1. NiPdCoFe3(0 1 0) surface (space group No. 38), film thickness 3.7 Å: r²SCAN+rVV10 net magnetic moment μ 2.05 μ_B/atom
2. TiSiC2 (space group No. 156): PW91 calculated energy gap 1.09 eV
3. Ir2MgSi(1 1 0) surface (space group No. 225), film thickness 6.3 Å: PBEsol WF 4.47 eV
4. C15 Mo2Zr, neutral molybdenum vacancy, supercell of 24 atoms: r2SCAN average displacement of first-nearest-neighbor atoms away from the defect site -0.101 Å, maximum change in position of a host atom 0.101 Å
5. Na2LiRh3O6 (space group C2/m), neutral Li interstitial, 36-atom cell: r2SCAN maximum change in position of a host atom 1.035 Å
6. BiSb3Se2Te4, neutral Sb-on-Se antisite (next to 1 Bi and 5 Sb) in a sheet, 20-atom cell: PBEsol (remark: doubtful) total magnetic moment per cell 0.329 μB, largest single-site spin moment (m_max) 0.037 μB
7. Pb3Ta3Se4S2 (space group No. 150): LDA density 9.560 g/cm^3, mean NN distance 2.603 Å, a 5.822 Å, lattice constant c 9.139 Å, average distance from Se to its 3 nearest neighbors 2.568 Å, average distance from S to its 3 nearest neighbors 2.443 Å
8. Ti3C2Ge (space group No. 194): PBEsol a 3.064 Å, lattice constant c 17.71 Å; vs lab value: a = 3.084, c = 17.8 Å (powder, energy-dispersive XRD)
9. Ti2LiO4 (space group No. 44), nitrogen atom occupying an oxygen lattice site (site 3 of 4), site fraction 1/20: r2SCAN substitution energy 2.63 eV
10. AlTiO3(11-20) surface (space group No. 161), film thickness 9.9 Å: PBEsol surface formation energy 1.55 J m⁻²
11. CsRbSb2O6 (space group Fm-3m), Sn substituting for Sb, 12.5% Sn: PBEsol electronic DOS in a window of about ±0.4 eV centered on the Fermi energy 0.251 states/eV per atom
12. PbSiGe2(1 0 0) surface (space group No. 31), film thickness 4.2 Å: PBE surface formation energy 0.35 J m⁻²